Calculated properties

ScGaZnO4 (space group R3m), Cd substituting for Sc, 1 in 4; PBEsol; calculated width of the largest electronic gap close to EF: 2.019 eV; calculated electronic gap between occupied and empty levels: 0.000 eV
PtSnS (space group P2₁3); HSE06@PBE; calculated width of the largest electronic gap close to EF: 1.116 eV; calculated electronic gap between occupied and empty levels: 1.116 eV
SnPbSeTe (space group R3m), Sn-site Cu (Cu_Sn), 1 in 7; rVV10; calculated width of the largest electronic gap close to EF: 0.409 eV; calculated electronic gap between occupied and empty levels: 0.000 eV
Li₇TaO₆ (space group R3), Li-site Ni (Ni_Li) (site 3 of 3), 7.14% Ni; HSEsol (remark: doubtful); calculated width of the largest electronic gap close to EF: 3.440 eV
InCu₇O₄ (space group C2/m), neutral vacancy on the Cu sublattice (V_Cu) (site 3 of 4), 24-atom cell; PBE+D3(BJ); calculated width of the largest electronic gap close to EF: 0.576 eV; calculated electronic gap between occupied and empty levels: 0.000 eV
CaCd₂P₂ (space group P3̄m1), Ca-site K (K_Ca), 1 in 6; PBEsol; calculated width of the largest electronic gap close to EF: 0.883 eV; calculated electronic gap between occupied and empty levels: 0.000 eV [lab value: undoped CaCd2P2 (P-3m1): band gap 1.58 eV (powder, photoluminescence)]
NbMoReS₆, neutral vacancy on the S sublattice (V_S) (next to 2 Mo and 1 Nb) in a sheet, 27-atom cell; HSE06; calculated width of the largest electronic gap close to EF: 1.428 eV; calculated electronic gap between occupied and empty levels: 1.428 eV
Y₂ScAlO₆ (space group R3̄); r²SCAN; calculated width of the largest electronic gap close to EF: 4.990 eV; calculated electronic gap between occupied and empty levels: 4.990 eV
ordered W₀.₇₅Mo₀.₂₅O₃ (space group P4mm); HSE03; calculated width of the largest electronic gap close to EF: 0.897 eV; calculated electronic gap between occupied and empty levels: 0.897 eV
AlPSe₄ (space group C2), neutral vacancy on the Al sublattice (V_Al), 36-atom cell; HSE06@PBE; calculated width of the largest electronic gap close to EF: 1.587 eV; total magnetization of the cell: 0.998 μB; maximum spin magnetic moment on a single atom: 0.170 μB
double perovskite tricalcium tungstate; r2SCAN+rVV10; calculated width of the largest electronic gap close to EF: 3.582 eV; calculated electronic gap between occupied and empty levels: 3.582 eV [lab value: band gap 3.6 eV (powder, diffuse reflectance)]
bromellite (beryllium oxide), under +2.4% of biaxial strain in the (0001) plane; PBEsol; calculated width of the largest electronic gap close to EF: 6.783 eV; calculated electronic gap between occupied and empty levels: 6.783 eV [lab value: unstrained BeO (wurtzite, P63mc): band gap 10.6 eV]